When Ag<sub>4</sub>AlSc (space group F-43m) (at the lattice parameters of ScCu<sub>4</sub>Al) is calculated with HSE06 (remark: without LO-TO splitting), the ω<sub>max</sub>(Γ) is 477 cm-1. We ran evGW0@r2SCAN on CdO (space group Pm-3n) and found that its calculated E<sub>g</sub>^dir is 0.836 eV. In experiments on CdO (Fm-3m), the smallest direct gap is 2.28 eV (100 K, thermoreflectance). We ran PBEsol on MgNb<sub>2</sub>O<sub>5</sub> (space group Cmcm) and found that its mean atomic volume is 12.3 A^3/atom. We ran r2SCAN on CdCuMgSe<sub>4</sub>Zn (space group I-4) (under an applied pressure of 4 GPa) and found that its lowest ω<sub>opt</sub>(Γ) (< 0 if imaginary) is 53.17 cm-1.